First-principles data

Calculations on trigonal TiCrPSb [P3m1] (at 2 GPa) with PBEsol yield a volume of 16.7 Å³ per atom.
Calculations on orthorhombic MnMgSSe [Pmm2] (on the lattice of MgZnSSe) with PW91+U yield a largest spin moment on one atom of 4.564 μB.
Calculations on monoclinic ZrHfBaCaO6 [Pm] (+3% uniaxial strain along [100]) with PBEsol yield a theoretical band gap of 3.57 eV.
Calculations on tetragonal ReHfBa2O6 [P4/mmm] (+1.12% shear strain between [110] and [001]) with PBEsol yield a density of states within about 0.2 eV of the Fermi level of 0.264 states/eV per atom.
Measurements on Si (Fd-3m) find a volume of 20.02 Å³/atom (298 K, diffraction). With GFN1-xTB (tight binding), we obtain for Si-I a volume of 22.0 Å³ per atom.
Calculations on trigonal SnNCl [P3m1] (-2% uniaxial strain along [1-100]) with HSE06@PBE yield a theoretical smallest direct gap of 1.977 eV.
With PET-OMat-S (machine-learned potential), we obtain for monoclinic Pd4Ir2Ge2Si [Pm] a volume of 15.2 Å³ per atom.
With rev-vdW-DF2, we obtain for rhombohedral Sn3MoS8 [R-3m] (remark: doubtful: it includes the strain energy of another functional's geometry) a formation energy of -0.49 eV per atom.